Computed values

According to PBEsol+DMFT, Hf2CrMn3 (#166) (uniaxially strained by -0.75% along [1-100]) has a theoretical band gap of 0.00 eV.

According to r2SCAN, delafossite PtCoO2 ([1-100], [11-20] shear strain component = +4.5%) has an electron-phonon coupling constant λ of 0.075 and an electrons' mean free path at 300 K of 58.05 nm.

According to PBEsol, La2Au3Ga (#25) (lattice fixed to that of Sr2Au3Ga) (remark: without LO-TO splitting) has a highest zone-center phonon of 200 cm⁻¹.

According to r2SCAN, ZnSiSb2 (#33) has a formation energy of -0.01 eV per atom.

According to r2SCAN, Ca4BiTeSBr (#119) (remark: doubtful) has an electron effective mass of 0.40 electron masses.

At the r2SCAN level, CdCo3O4 (#115) (remark: not the ground state; without LO-TO splitting) shows a highest zone-center phonon of 482 cm⁻¹.

According to WC, RbAgCdTe2 (#119) has a volume of 31.2 Å³ per atom.

According to HSE06, Au2Ga2Te3Se (#5) (biaxially strained by -1.2% in the (001) plane) has a theoretical smallest direct gap of 0.260 eV.

In the lab, unstrained Ag3In (Pm-3m) shows a volume of 17.79 Å³/atom (diffraction). According to WC, alpha′-Ag3In (#221) (uniaxially strained by +0.5% along [111]) (remark: doubtful: the k-mesh, or the interpolation on it, may be too coarse) has a volume of 18.1 Å³ per atom.

At the r2SCAN+D3(BJ)-ATM level, Li2YScSe4 (#10) shows a hole mass (harmonic mean over directions) of 0.617 m_e.

According to PBEsol, Al2AsSb (#115) has an electron effective mass of 0.13 electron masses.

At the LDA level, Cs2LiYBr6 (#225) shows a volume of 30.7 Å³ per atom.

According to r2SCAN, Al4SbN3 (#4) has a lowest optical phonon at the zone centre (negative if imaginary) of 99.65 cm⁻¹.

At the r2SCAN level, Sn2Ge3 (#44) shows a formation energy of 0.06 eV per atom.

According to PBEsol, SrPdIn (#12) has a theoretical band gap of 0.00 eV.

According to r2SCAN, Ca2N2F (#15) has a volume of 14.8 Å³ per atom.

According to HSE06, SnCd2SSe2 (P3m1) (remark: doubtful: it includes the strain energy of another functional's geometry) has a formation energy of -0.52 eV per atom.

According to r2SCAN, Nb4Mo3Pt (#47) (biaxially strained by +4.5% in the (001) plane) (remark: without LO-TO splitting) has a highest zone-center phonon of 246 cm⁻¹.

According to HSE06, HfN (#194) has a density of states within about 0.2 eV of the Fermi level of 0.191 states/eV per atom and a mean Fermi velocity of 9.028 10⁵ m/s.

According to PET-OMat-S (machine-learned potential), CaTiIr (#129) has a formation energy of -0.59 eV per atom.

At the r2SCAN level, Ag5Sn (#189) (biaxially strained by +1% in the (0001) plane) shows a density of states within about 0.2 eV of the Fermi level of 0.317 states/eV per atom and a mean in-plane stress, positive in tension of 1.524 GPa.

At the r2SCAN level, CsCu2VS4 (#40) shows a volume of 24.2 Å³ per atom.

According to BLYP+D3(BJ), Cd7S4Te3 (Imm2) has a theoretical band gap of 0.58 eV.

At the WC level, Ti4Ga2CN (P-3m1) (remark: doubtful: it includes the strain energy of another functional's geometry) shows a formation energy of -1.07 eV per atom.